DFT results

orthorhombic calcium cadmium oxide Ca₂CdO₃ [Immm, no. 71], (001) surface plane, 20.0-Å-thick slab / GGA-PBEsol / calculated min. direct gap 1.523 eV
CsRb3Au4 [R-3m], (10-10) surface, 8.3 Å film / HSE / calculated min. direct gap 1.794 eV
trigonal germanium(II) telluride [P3m1, no. 156], atomically thin sheet, 2L / LDA / calculated min. direct gap 1.366 eV
orthorhombic magnesium cadmium zinc selenide MgCdZnSe₃ [Imm2, no. 44], (010) surface plane, 6.2-Å-thick slab / PBEsol+D3 / calculated min. direct gap 1.854 eV
orthorhombic Ag₃AsSe₄ [Pmn2₁, no. 31], (100) surface plane, 11.9-Å-thick slab / HSE / calculated min. direct gap 1.475 eV
TlHClBr [Cm] / optB88-vdW / calculated min. direct gap 3.789 eV
monoclinic CsSnF₂Br [Cm, no. 8], (010) surface plane, 7.1-Å-thick slab / HSE / calculated min. direct gap 4.096 eV
rhombohedral yttrium nickel zinc oxide Y₂NiZnO₆ [R-3, no. 148] / HISS / calculated min. direct gap 3.654 eV / hole effective mass m_h* harmonically averaged over directions 1.210 m0
tetragonal Al₃AsSb₂ [I-4m2, no. 119], (100) surface plane, 4.3-Å-thick slab / HSE / calculated min. direct gap 2.033 eV
cubic cesium hexafluorotitanate(IV) [Fm-3m, no. 225], (110) surface plane, 12.7-Å-thick slab / MS-PBEl / calculated min. direct gap 5.436 eV
monoclinic diindium selenide [C2/m, no. 12], (100) surface plane, 9.1-Å-thick slab / HSE (remark: doubtful) / calculated min. direct gap 0.297 eV
tetragonal yttrium orthotantalate [I4₁md, no. 109], (110) surface plane, 12.2-Å-thick slab / rMS-RPBEl / calculated min. direct gap 3.848 eV; vs experiment: bulk YTaO4 (C2/c): band gap = 5.0 eV (transmittance)
monoclinic RbHgF₂Br [P2₁/m, no. 11], (010) surface plane, 7.3-Å-thick slab / HSE12s / calculated min. direct gap 4.280 eV
trigonal cesium lanthanum silver iodide Cs₂LaAgI₆ [P-3m1, no. 164], (10-10) surface plane, 14.5-Å-thick slab / GGA-PBEsol / calculated min. direct gap 2.569 eV
orthorhombic WMoSSe₃ [Pmc2₁, no. 26], atomically thin sheet, number of layers: 1 / HSE12+SOC / calculated min. direct gap 2.083 eV
CsYSnCl6 [P312], (11-20) surface, 7.2 Å film / HSE12s / calculated min. direct gap 4.934 eV
monoclinic HgZn₄SeTe₄ [Cm, no. 8], (010) surface plane, 8.6-Å-thick slab / r²SCAN / calculated min. direct gap 1.925 eV
hexagonal SbSeCl [P6₃mc, no. 186] / evGW0@r²SCAN / calculated min. direct gap 1.733 eV
orthorhombic In₃Al₂P₄As [Imm2, no. 44], (010) surface plane, 4.1-Å-thick slab / HISS / calculated min. direct gap 2.595 eV
trigonal cadmium diiodide [P-3m1, no. 164] / HSE06+D3 / calculated min. direct gap 3.465 eV; vs experiment: CdI2 (P63mc): smallest direct gap = 3.8 eV (at an unstated temperature, by optical reflectivity, on a single crystal)
triclinic KGeTe₃ [P-1, no. 2], (001) surface plane, 13.0-Å-thick slab / r²SCAN+rVV10 / calculated min. direct gap 0.788 eV
SrCuInS3 [P21/m] / HSE / calculated min. direct gap 1.716 eV
tetragonal sodium aluminum selenide NaAlSe₂ [I4/mcm, no. 140] / HISS / calculated min. direct gap 4.030 eV
orthorhombic magnesium zinc sulfide MgZn₂S₃ [Cmc2₁, no. 36], (100) surface plane, 11.6-Å-thick slab / HSE / calculated min. direct gap 4.014 eV
monoclinic SrSbO₂Cl [P2₁/m, no. 11], (010) surface plane, 6.2-Å-thick slab / HSE / calculated min. direct gap 4.549 eV
monoclinic K₅H₃F₂ [C2/m, no. 12], (110) surface plane, 14.6-Å-thick slab / HSE / calculated min. direct gap 3.390 eV
GaAl4N5 [Immm], (001) surface, 14.4 Å film / HISS / calculated min. direct gap 2.933 eV
BeZn2SSe2 [Imm2], (100) surface, 5.7 Å film / HSE / calculated min. direct gap 3.342 eV
Li3AlGa2O6 [Cm], (010) surface, 13.8 Å film / HSE12 / calculated min. direct gap 3.777 eV
FrSnAs [P63mc] / HISS+SOC / calculated min. direct gap 0.464 eV / hole effective mass m_h* harmonically averaged over directions 0.151 m0
cubic magnesium sulfide MgS₂ [Pa-3, no. 205], (001) surface plane, 15.2-Å-thick slab / HSE / calculated min. direct gap 3.782 eV
tetragonal strontium titanium nickel arsenide SrTiNiAs₂ [I-4m2, no. 119], (100) surface plane, 3.9-Å-thick slab / HSE / calculated min. direct gap 1.334 eV